DFT results

formula; symmetry; method; average volume per atom [Å^3/atom]; experiment
HoFe3C2; P6/mmm; PET-OMat-S (machine-learned potential); 10.2; -
Zn2SnGeO6; R3; rigid-ion Morse (force field); 10.2; -
CoPt3; R-3m; MACE-MPA-0 (machine-learned potential); 14.8; CoPt3 (Pm-3m): volume = 14.06 Å³/atom (diffraction)
Nb3SnC; Cmcm; PET-OMat-S (machine-learned potential); 16.5; -
SrScAgTe3; Cmcm; DFT (PBEsol); 27.9; -
Ti4CoPd; P4/mmm; r2SCAN meta-GGA; 15.2; -
Ta8Ag; C2/m; PET-OMat-S (machine-learned potential); 18.2; -
Ba3CaO4; Pm-3m; HSE06 hybrid DFT; 19.6; -